Calculated properties

crystal & symmetry & system & measured & functional & result \\
\hline
Ti$_{2}$WAl & P4/mmm & - & - & r2SCAN+rVV10 & computed band-gap energy 0.00 eV \\
Y5AgZn2 & Fmmm & Al substituting for Zn, 1 in 8 & - & r2SCAN+SOC & substitution energy -0.22 eV \\
MoCoNi$_{2}$ & - & (001) film, about 8 Å thick ({0001} on the underlying hexagonal axes) & - & DFT (r2SCAN) & vacuum work function 5.13 eV \\
orthorhombic PtSi & - & (110) surface, 4.5 Å film & PtSi (Pnma): work function 5.4 eV (approximate mid-value of reported values) & DFT (PBEsol) & vacuum work function 5.08 eV \\
Li2TlAsSe4 & I-42m & - & - & MS-PBEl & ΔH$_{f}$ -0.61 eV per atom \\
Cr$_{2}$GaC & R-3m & (11-20) surface, 5.7 Å film & - & PBEsol+DMFT & largest persistent d-electron local moment in the paramagnet 2.284 μ_B; max. d-shell μ$_{inst}$ 2.871 μ_B \\
Sr$_{2}$MoO$_{5}$ & C2/m & vanadium replacing molybdenum, 1 in 4 & - & hybrid DFT (HSE06) & computed largest energy gap near the Fermi level 3.656 eV; computed electronic gap between occupied and empty levels 0.000 eV \\
Sr2TiMoO6 & P4/mmm & - & - & DFT (PBEsol) & electronic density of states near the Fermi level (within about 0.4 eV) 0.273 states/eV per atom \\
Sr$_{2}$SnO$_{4}$ & P4$_{2}$/ncm & silver replacing strontium (AgSr), 1 in 8 & undoped Sr2SnO4 (Cmce): optical gap 4.6 eV (roughly, at an unstated temperature, by optical absorption) & hybrid DFT (HSE06) & computed largest energy gap near the Fermi level 2.068 eV; computed electronic gap between occupied and empty levels 0.717 eV; total magnetization of the cell 1 μ_B; largest single-site spin moment (m$_{max}$) 0.325 μ_B \\
KICl$_{2}$ & P6$_{3}$/mmc & sodium replacing potassium (NaK), 1 in 8 & - & DFT (PBEsol) & computed largest energy gap near the Fermi level 1.978 eV; computed electronic gap between occupied and empty levels 1.978 eV \\
Ga$_{5}$Al$_{2}$P$_{4}$Sb$_{3}$ & Cm & neutral aluminum-on-gallium antisite defect (AlGa) (site 4 of 5), 42-atom cell & - & hybrid DFT (HSE06) & computed largest energy gap near the Fermi level 0.274 eV; computed electronic gap between occupied and empty levels 0.274 eV \\
Rh3Pt & P4/mmm & - & - & TASK & electronic density of states near the Fermi level (within about 0.2 eV) 1.274 states/eV per atom; ⟨v$_{F}$⟩ 4.314 10⁵ m/s \\